Simulation summary

compound  symmetry  case  method  remark  result  measured
YSc4N5  I4/m  -  DFT-PBE  -  lowest q = 0 optical phonon frequency ν_opt (minus sign if imaginary) 180.9 cm-1  -
r-BN  R3m  sheet, 3 layers  DFT (LDA)  -  electron band mass 0.49 m_e  -
alpha-yttrium (10-10)  -  12.5 Å slab  rVV10  -  work function 3.49 eV  Y (P63/mmc): work function = 3.1 eV (photoelectric measurement)
monoclinic gallium telluride  -  2D sheet, 2 layers thick  DFT (LDA)  -  electron band mass 0.24 m_e  -
Ti4CN  I-4m2  -  PET-OMAD-S (machine-learned potential)  -  atomic volume 12.7 Å³/atom  -
AlGe10Si  P1  dopants on mutually distant sites  GFN1-xTB (tight binding)  -  E_int of the pair (< 0 for attraction) 0.024 eV  -
alpha-lithium aluminate  R-3m  -  hybrid DFT (HSE06)  -  calculated largest E_g near the Fermi energy 8.345 eV; calculated energy gap between occupied and unoccupied states 8.345 eV  -
WSiC2  P3m1  neutral vacant C site (next to 4 W), 32-atom supercell  DFT-PBEsol  -  density of states within about 0.4 eV of the Fermi energy 0.299 states/eV per atom  -
trigonal antimony triiodide  -  2D sheet, 1 layer thick  r2SCAN+D3(BJ)  -  conduction band minimum below the vacuum level 3.86 eV  -
MoFeCuMg (110)  P4mm  3.7 Å slab  PET-OMat-S (machine-learned potential)  -  E_surf 1.43 J m-2  -
ordered Na1.75Li0.25Se  P-43m  -  r2SCAN+D3(BJ)  -  harmonic average of the effective mass of holes over crystal directions 0.857 m_e; G_Hill 16.57 GPa; E_VRH 41.73 GPa; ω_max(Γ) of the simulation cell 274.5 cm-1; energy relative to the composition-weighted average of Li2Se and Na2Se in their Fm-3m forms 19.86 meV per atom; Voigt-Reuss-Hill Poisson ratio ν_VRH 0.259  -
ordered Hf0.5Zr0.5Ge0.5Si0.5O4  I-4  -  DFT-PBE  doubtful: it includes the strain energy of another functional's geometry  formation energy -2.77 eV per atom  -
cubic titanium carbide  -  -  DFT-PBE  -  density of states within about 0.2 eV of the Fermi energy 0.147 states/eV per atom  -
Hg3Se2Te  Imm2  (010) surface, 20.4 Å film  SevenNet-l3i5 (machine-learned potential)  -  E_surf 0.14 J m-2  -
FeNiP  P-62m  As substituting for P (next to 3 Fe and 6 Ni), 11.1% As  DFT-PBEsol  -  unit-cell parameter a 5.724 angstrom; cell length c 3.394 angstrom; average of the 9 shortest interatomic distances from the doping site 2.314 angstrom; relative change in mean atomic volume 1.543 %  -
NaAg2SbS4  I-42m  (100) surface, 12.1 Å film  DFT (LDA)  -  ionization potential (IP) 5.63 eV  -
Ruddlesden-Popper barium orthostannate (001)  I4/mmm  19.9 Å slab  r2SCAN+D3(BJ)  -  conduction band minimum below the vacuum level 0.83 eV  -
Hf2Nb2CN3  Pm  -  DFT-PBEsol  -  unit-cell parameter a 5.473 angstrom; b 3.149 angstrom; cell length c 5.481 angstrom  -
Hf4S2Se3Te3  P3m1  Ta substituting for Hf (site 3 of 4), 1 in 12  DFT-PBE  doubtful: it includes the strain energy of another functional's geometry  ΔE_sub 1.93 eV  -
Ni3PSn2Cl  R3m  neutral Sn vacancy (7-fold site), 28-atom cell  DFT-PBEsol  -  density of states within about 0.4 eV of the Fermi energy 0.566 states/eV per atom  -
Fe3Al  Fm-3m  -  DFT (r2SCAN)  -  maximum site-projected spin moment 2.502 Bohr magnetons  ordered moment = 1.46 μB (for Fe, Fe II site, average)
wurtzite indium phosphide (10-10)  P63mc  14.3 Å slab  PBE+D3  -  ionization potential (IP) 5.01 eV  InP (F-43m): ionisation energy = 5.7 eV (sum of gap and electron affinity)
ScSbGe2Se5  P3m1  -  rVV10  -  harmonic average of the effective mass of holes over crystal directions 0.785 m_e; ω_max(Γ) of the simulation cell 249.6 cm-1  -
CoAuSi2 (100)  Pmn21  3.5 Å slab  DFT-PBE  -  average nearest-neighbour interatomic distance 2.235 angstrom; film thickness (nucleus to nucleus) 2.404 angstrom; closest atom–atom distance 2.136 angstrom  -